formula	symmetry	system	experimental value	theory	remark	calculated band gap [eV]
Sr<sub>2</sub>ZnO<sub>3</sub>	Immm	fixed Ca<sub>2</sub>ZnO<sub>3</sub> cell	-	DFT-HSE06	-	4.72
Pt<sub>3</sub>Cd<sub>2</sub>	P-3m1	-	-	DFT-HSE06	-	0.00
ordered KTa<sub>0.75</sub>Nb<sub>0.25</sub>O<sub>3</sub>	Im-3m	-	-	DFT-HSE06	-	3.33
Y2In2Se	R-3m	-	-	DFT-HSE06	-	0.00
ZrPt2In	Pmmm	-	-	DFT-HSE06	-	0.00
ScPdGe	P-62m	-	band gap 0 eV (a metal, no gap)	HSE03	-	0.00
S	Cmcm	at 6 GPa	S (Fddd) at ambient pressure: band gap 2.6 eV (300 K)	TPSSh	-	1.19
RbK2TlI4	#10	-	-	DD-RSH-CAM	-	5.47
ordered Zr<sub>1.5</sub>Ti<sub>1.5</sub>Te<sub>2</sub>	Amm2	uniaxially strained by +1% along [100]	-	rVV10	-	0.00
LiTlO	R-3m	-	-	HSE06+D3	-	2.12
K<sub>2</sub>TlCl<sub>3</sub>	Immm	biaxially strained by +1.5% in the (100) plane	-	DSH	-	6.59
ordered AgBa<sub>0.5</sub>Sr<sub>0.5</sub>Sb	P-4m2	-	-	DFT-PBEsol	-	0.50
SnGeSi6	P-42m	-	-	HSE03	-	0.54
CsRbK2O4	C2	-	-	DFT-HSE06	-	3.75
ZrTi<sub>2</sub>SnS<sub>8</sub>	P2/m	+1.5% equibiaxial strain in (001), other strain components zero	-	HSE06+D3(BJ)	-	0.66
In2Al5P3Bi4	R3m	on the lattice of In2Al5P3Sb4	-	DFT-HSE06	-	0.00
C3GeNbSi2Sn	Cm	-	-	r2SCAN+SOC	-	0.00
10H-SiC	P3m1	at 8 GPa	SiC (α, P63mc) at ambient pressure: band gap 3.03 eV (0 K)	OFR2	-	2.03
MgYNO	P4/mmm	-	-	HSE12s	-	2.34
Zn<sub>3</sub>WN<sub>4</sub>	I-42m	-	Zn3WN4 (Pmn21): band gap 4.0 eV (powder, diffuse reflectance)	HLE17	-	2.46
CsInCl<sub>2</sub>	C2/c	-	-	DFT-HSE06	-	3.23
IrNiCu2	Pmm2	-	-	DFT-HSE06	-	0.00
Cs<sub>3</sub>AuC<sub>4</sub>N<sub>4</sub>	R3c	-	-	optB86b-vdW	-	4.03
ordered YSc<sub>0.5</sub>In<sub>0.5</sub>N<sub>2</sub>	I4/mmm	at 9 GPa	-	DFT-HSE06	-	1.82
ordered In<sub>0.125</sub>Ga<sub>0.375</sub>Al<sub>0.5</sub>As	R3m	fixed InGa<sub>3</sub>Al<sub>4</sub>P<sub>8</sub> cell	-	DFT-HSE06	-	1.39
Hf2GeN4	I-42d	+1.2% uniaxial strain along [001]	-	DFT-HSE06	-	2.77
ordered Mg<sub>0.75</sub>Zn<sub>0.25</sub>O	C2/m	at 4.5 GPa	-	WC	-	3.45
MgAu<sub>3</sub>B	Amm2	-	-	DFT-HSE06	-	0.00
CaLuS<sub>2</sub>	P6<sub>3</sub>/mmc	-	-	DFT-r2SCAN	-	0.00
TiRu<sub>2</sub>Ge	Fm-3m	shear strain of +1.8% between the [110] and [001] directions	-	DFT-HSE06	doubtful	0.56
Na<sub>2</sub>AuPO<sub>4</sub>	I-42m	fixed Na<sub>2</sub>AgPO<sub>4</sub> cell	-	DFT-r2SCAN	-	0.81
GaSb	-	shear strain of +1.2% between the [001] and [110] directions	unstrained GaSb (cubic, F-43m): band gap 0.72 eV (300 K)	DFT-r2SCAN	-	0.37